At the PBEsol+D3(BJ) level, CsRbSnI6 [F-43m] shows a volume per atom of 39.1 Å³ per atom.

At the optB86b-vdW level, Mn₃Co₃GaPb [#99] shows a volume per atom of 13.3 Å³ per atom.

At the PET-OMat-S (machine-learned potential) level, NaCoZr₂F₁₁ [#12] (under uniaxial strain of +1% in the [010] direction) shows a volume per atom of 14.8 Å³ per atom. Experiment gives unstrained NaCoZr2F11 (C2/m) a volume of 13.98 Å³/atom (293 K, diffraction).

According to PET-OMAD-S (machine-learned potential), W₂MoS₉ [#65] (external pressure of 1 GPa) has a volume per atom of 26.6 Å³ per atom.